Simulation summary

[DFT-PBE] TaNbSe8 [P422], (100) surface, 12.0 Å film: ⟨d_NN⟩ = 2.599 Å, slab thickness d between the centres of the outermost atoms = 9.838 Å, min. internuclear distance = 2.509 Å
[DFT (LDA)] (111) AuCu3-type ScIn3 surface, 7.7 Å film (remark: doubtful: it includes the strain energy of another functional's geometry): surface formation energy = 0.89 J/m^2
[DFT-PBE] Na4SeSO8 [No. 22] (remark: doubtful): harmonic average of the effective mass of holes over crystal directions = 6.140 m_e
[DFT-PBEsol] FeCo2Ni intermetallic [No. 119]: E_f = -0.01 eV atom⁻¹
[DFT (r2SCAN)] Zn4SSeTe2 [No. 111]: cell length a = 5.834 Å, lattice constant c = 5.800 Å
[DFT-PBEsol] barium aluminum silicide (Ba3Al2Si2) [No. 71]: atomic volume = 30.4 Å³/atom; vs measured: volume = 29.86 Å³/atom (diffraction)
[DFT-PBEsol] In2AlGaSn8P4 [No. 187]: DOS within ~0.4 eV of E_F = 0.432 states/eV per atom, highest Γ-point phonon frequency of the simulation cell = 229.6 cm⁻¹
[PBE+U] Be2ZnCdSe3Te [Pmm2] (remark: doubtful): harmonic average of the effective mass of holes over crystal directions = 0.527 m_e
[DFT-PBEsol] scandium gallium aluminum oxide (ScGa2AlO6) [No. 146], substitutional cadmium impurity at the gallium site (site 2 of 2), 1 in 8: maximum site-projected spin moment = 0.095 μ_B
[DFT (LDA)] IrSn2 intermetallic [No. 225]: theoretical E_gap = 0.00 eV; vs measured: band gap = 0 eV (a metal, no gap)
[r2SCAN+SOC] (10-10) Cs2ClBr surface [No. 166], 5.9 Å film (remark: doubtful: it includes the strain energy of another functional's geometry): surface formation energy = 0.17 J/m^2
[DFT (r2SCAN)] HfSnTeSSe2 [P1]: crystal density = 5.024 g/cc, ⟨d_NN⟩ = 2.497 Å, average nearest-neighbor distance around S (CN = 2) = 2.409 Å, average nearest-neighbor distance around Te (CN = 2) = 2.748 Å
[hybrid DFT (HSE06)] WSeS [P3m1], Bi substituting for Se (site 3 of 3), 16.7% Bi (remark: doubtful): net μ_spin per cell = 0.375 μ_B, maximum site-projected spin moment = 0.388 μ_B
[DFT (r2SCAN)] TaMoN2 [P-6m2], Nb substituting for Ta, 1 in 9: DOS within ~0.4 eV of E_F = 0.430 states/eV per atom
[DFT (LDA)] InAs, (110) film, about 9 Å thick: theoretical lowest direct bandgap = 0.737 eV
[DFT-PBE] Hf3Zr2C2N3 [No. 8], neutral hafnium vacancy defect (site 1 of 3), 30-atom cell: average outward relaxation of the first-neighbor shell around the defect = 0.120 Å, maximum displacement of a host atom from its unrelaxed position = 0.137 Å
[DFT (LDA)] Sr3Fe2O5Br2 [I4/mmm] (remark: not the ground state): DOS within ~0.4 eV of E_F = 0.362 states/eV per atom, degree of spin polarisation around E_F = -24.84 %, maximum site-projected spin moment = 3.150 μ_B; vs measured: ordered moment = 4.08 μB (for Fe, 4 K, neutron powder diffraction)
[MACE-MPA-0 (machine-learned potential)] Cd2SeSO8 [Pm], neutral O vacancy (site 2 of 6), 24-atom cell, from the pure elements: defect formation energy = 1.23 eV
[r2SCAN+rVV10] CdI2-type iron dibromide [No. 164], atomically thin sheet, 2 layers: DOS within ~0.2 eV of E_F = 0.812 states/eV per atom, degree of spin polarisation around E_F = -100 %, maximum site-projected spin moment = 3.577 μ_B
[DFT-PBEsol] HfZr2AlC4 [Pmmm], Nb substituting for Zr, 25% Nb: DOS within ~0.4 eV of E_F = 0.287 states/eV per atom
[DFT-PBEsol] Ta5Sb2As2 [C2/m]: theoretical E_gap = 0.00 eV
[PBE0] 1T-titanium disulphide, substitutional vanadium impurity at the titanium site, under +1% of biaxial strain in the (0001) plane, 1 in 9: theoretical widest DOS gap near the Fermi level E_F = 0.612 eV, theoretical energy separation between the highest filled and lowest empty states = 0.000 eV, net μ_spin per cell = 1 μ_B, maximum site-projected spin moment = 1.335 μ_B; vs measured: undoped TiS2 (C6, P-3m1): optical gap = 0.7 eV (298 K, Ti1+xS2, x near 0)
[DFT-PBEsol] magnesium cadmium oxide (MgCd2O3) [No. 156], (11-20)-oriented surface, 3.4 Å film: theoretical lowest direct bandgap = 1.788 eV
[DFT-PBE] AlIn3P2As2 [No. 6]: atomic volume = 26.2 Å³/atom
[DFT-PBE] Ga6AsN5 [No. 157], substitutional silicon impurity at the gallium site (site 2 of 3), 1 in 18: theoretical widest DOS gap near the Fermi level E_F = 0.776 eV, theoretical energy separation between the highest filled and lowest empty states = 0.000 eV
[DFT-PBEsol] (100) Sc2Se2Te surface [No. 119], 4.1 Å film: E_vac − E_CBM = 4.45 eV
[rev-vdW-DF2] ScGeSbTe4 [No. 160], substitutional arsenic impurity at the tellurium site (next to 3 Sc), 1 in 16: cell length a = 4.161 Å, lattice constant c = 41.05 Å, average distance from the dopant site to its 3 nearest neighbors = 2.673 Å, relative variation of the volume per atom = -2.159 %
[MS2] (111) face-centered cubic aluminium surface, 7.0 Å film (remark: doubtful): DOS within ~0.2 eV of E_F = 0.323 states/eV per atom
[DFT-PBEsol] tantalum niobium nitride (TaNb5N6) [No. 8], substitutional molybdenum impurity at the niobium site (site 1 of 5), 1 in 15: substitution energy = 1.82 eV
[DFT (LDA)] Pd2SbHg [Fm-3m], neutral Pd-on-Hg antisite, 32-atom cell (remark: doubtful): DOS within ~0.4 eV of E_F = 0.372 states/eV per atom
[LAK] cadmium mercury telluride (CdHgTe2) [No. 156], (11-20)-oriented surface, 6.9 Å film: E_vac − E_CBM = 3.77 eV
[DFT-PBE] hafnium zirconium sulfide (Hf2ZrS6), atomically thin sheet: IP = 6.33 eV